DFT-r2SCAN predicts that Y$_{2}$Pt$_{2}$Bi in P4/mbm has a unit cell dimension a of 7.954 angstrom, a c of 3.597 angstrom, a ρ$_{calc}$ of 11.34 g/cm^3, a mean nearest-neighbour distance of 2.931 angstrom and a minimum interatomic distance of 2.811 angstrom.

DFT-PBEsol predicts that Fe$_{2}$Co$_{3}$Pd$_{3}$ in P3m1 has a unit cell dimension a of 2.646 angstrom, a c of 16.44 angstrom, a ρ$_{calc}$ of 10.13 g/cm^3, a mean nearest-neighbour distance of 2.485 angstrom and a minimum interatomic distance of 2.410 angstrom.

DFT-r2SCAN gives zinc-site silver (site 2 of 2) in CaAu$_{6}$Zn$_{6}$ in C2/m (site fraction 1/12) a unit cell dimension a of 10.39 angstrom, a b of 9.322 angstrom, a c of 5.217 angstrom, an avg. dopant–NN distance (10 neighbors) of 2.759 angstrom and a volume change per atom of 1.293 %.

Experiment gives PtSn (P63/mmc) a = 4.1, c = 5.43 Å (NiAs type, composition may deviate from nominal). DFT-r2SCAN predicts that NiAs-type PtSn in P6$_{3}$/mmc has a unit cell dimension a of 4.135 angstrom and a c of 5.479 angstrom.

DFT-r2SCAN gives HfCuSn in I4/mmm a unit cell dimension a of 4.012 angstrom and a c of 13.92 angstrom.

DFT-r2SCAN predicts that bismuth-site silicon in Au$_{2}$SnBi in P$\bar{6}$m2 (site fraction 1/8) has a unit cell dimension a of 4.444 angstrom, a c of 5.626 angstrom, an avg. dopant–NN distance (6 neighbors) of 2.575 angstrom and a volume change per atom of -1.901 %.

DFT-PBEsol gives PtSeTe in P2$_{1}$/m a unit cell dimension a of 5.013 angstrom, a b of 3.915 angstrom and a c of 6.755 angstrom.

DFT-r2SCAN predicts that Na$_{2}$TlPS$_{4}$ in I$\bar{4}$2m has a unit cell dimension a of 7.042 angstrom and a c of 8.054 angstrom.

DFT-r2SCAN predicts that La$_{2}$AgSi$_{2}$ in C2/m has a unit cell dimension a of 11.23 angstrom, a b of 4.478 angstrom, a c of 11.15 angstrom, a ρ$_{calc}$ of 5.992 g/cm^3, a mean nearest-neighbour distance of 2.759 angstrom and a ∠(a, c) of the conventional cell of 119.1 °.

DFT-r2SCAN gives Sc2Cu10Ga13Si in Cm a unit cell dimension a of 9.776 angstrom, a b of 8.723 angstrom and a c of 9.785 angstrom.

DFT-r2SCAN gives ordered Mg$_{0.4}$Cd$_{0.6}$S$_{0.6}$Se$_{0.4}$ in Cm a unit cell dimension a of 7.213 angstrom, a b of 4.164 angstrom and a c of 17.25 angstrom.

Measurements on Cr3B4 (Immm) find a = 2.949, b = 2.992 Å (powder, X-ray diffraction, on the paper's own axes) and a density of 5.763 g/cm³ (X-ray density). DFT-PBEsol gives Cr$_{3}$B$_{4}$ in Immm a unit cell dimension a of 2.888 angstrom, a b of 2.923 angstrom, a c of 12.94 angstrom, a ρ$_{calc}$ of 6.059 g/cm^3, a mean nearest-neighbour distance of 1.914 angstrom and a mean separation ⟨d⟩ between chromium and its 7 closest neighbors of 2.174 angstrom.

DFT-HSE06 gives bismuth-site germanium in Bi$_{6}$TeO$_{12}$ in R$\bar{3}$ (16.7% Ge substitution) a unit cell dimension a of 10.41 angstrom, a c of 9.259 angstrom and a volume change per atom of -1.849 %.

r²SCAN+rVV10 predicts that Ir substituting for Os in OsHCl6 in C2/m (1 in 4) has a unit cell dimension a of 6.147 angstrom, a b of 10.43 angstrom, a c of 6.017 angstrom, an avg. dopant–NN distance (6 neighbors) of 2.306 angstrom and a volume change per atom of -0.928 %.

DFT-r2SCAN predicts that MnCo$_{4}$In in F$\bar{4}$3m has a unit cell dimension a of 6.787 angstrom.

DFT-r2SCAN gives Bi substituting for Sn (site 1 of 3) in LaPtSn2 in P21/m (1 in 16) a unit cell dimension a of 4.688 angstrom, a b of 9.527 angstrom, a c of 9.276 angstrom, an avg. dopant–NN distance (3 neighbors) of 2.829 angstrom and a volume change per atom of 0.773 %.